DFT-PBEsol predicts that orthorhombic Al3AsInPSb2 (No. 38) (on the lattice of Al3GaPAsSb2) (remark: without LO-TO splitting) has a highest optical phonon frequency at Γ of 410 cm-1.

DFT-r2SCAN gives SnGe4SSe4 (R3m) (-3% uniaxial strain along [0001]) a cell volume per atom of 23.7 Å^3/atom.

DFT-r2SCAN gives monoclinic Ga2Li2SeTe3 (No. 5) a total (electronic + ionic) dielectric constant of 9.0.

DFT-PBEsol gives hexagonal AsRhTi (No. 189) an enthalpy of formation of -0.90 eV atom⁻¹.

DFT-HSE06 predicts that tetragonal ordered Mg0.4Zn0.6Te (No. 119) (+1.5% uniaxial strain along [110], other dimensions held) has a computed minimum direct band gap of 2.387 eV.

MVS gives monoclinic O3SnTi (No. 11) (on the lattice of PbTiO3) a computed energy band gap of 2.07 eV. Measurements on unstrained O3SnTi (R-3) find a band gap of 1.82 eV (powder, diffuse reflectance).

r²SCAN+SOC predicts that ReWS2Se2 (Cm) has a DOS within ~0.2 eV of E_F of 0.404 states/eV per atom.

SevenNet-0 (machine-learned potential) predicts that rhombohedral KIrF6 (potassium hexafluoroiridate(V)) (No. 166) has a lowest optical-branch frequency at the BZ center (negative for an imaginary mode) of -41.92 cm-1.

HSE12s gives In2Sc3P5 (C2/m) a DOS within ~0.4 eV of E_F of 0.113 states/eV per atom.

DFT-PBEsol predicts that trigonal Co2Ge2Zn (No. 164) has a lowest optical-branch frequency at the BZ center (negative for an imaginary mode) of 135.7 cm-1, a basal-plane resistivity due to electron-phonon scattering at 300 K of 15.12 micro-ohm cm, a phonon-limited electrical resistivity ρ_c at 300 K of 27.90 micro-ohm cm, a total EPC strength λ of 0.332 and an electron MFP at 300 K of 6.905 nm.

LAK predicts that tetragonal CaNiRuSi2 (No. 119) (on the lattice of CaRuPtSi2) has a DOS within ~0.2 eV of E_F of 0.434 states/eV per atom.

PET-OMat-S (machine-learned potential) predicts that tetragonal AlAuSe4Si (No. 82) has an elastic constant C44 of 26.30 GPa, a polycrystalline Poisson's ratio ν (Hill average) of 0.291, a longitudinal sound velocity v_l (polycrystalline) of 3.277 km s⁻¹, a S-wave velocity of the polycrystalline material of 1.779 km s⁻¹ and a θ_D from the mean sound velocity of 202.2 K.

CHGNet 0.3.0 (machine-learned potential) predicts that CrB-type tantalum monoboride (-0.75% uniaxial strain along [001]) has a lowest optical-branch frequency at the BZ center (negative for an imaginary mode) of 91.49 cm-1.

DFT-r2SCAN predicts that rhombohedral Al2As7In5 (No. 160) (on the lattice of In5Al2P7) has a mean NN distance of 2.475 Å and a mean bond length between the As site and its 4 nearest neighbours of 2.506 Å.

DFT-r2SCAN predicts that tetragonal BeO2Rb2 (No. 139) (on the lattice of K2BeO2) has a computed energy band gap of 3.55 eV.

DFT-PBEsol gives tetragonal NbRuTa2 (No. 123) (-1.5% biaxial strain in the (100) plane) a DOS within ~0.2 eV of E_F of 0.508 states/eV per atom, a mean carrier speed at the Fermi energy of 5.532 10⁵ m/s, an elastic strain energy of 8.177 meV atom⁻¹ and an average of the two in-plane principal stresses (tension taken as positive) of -5.542 GPa.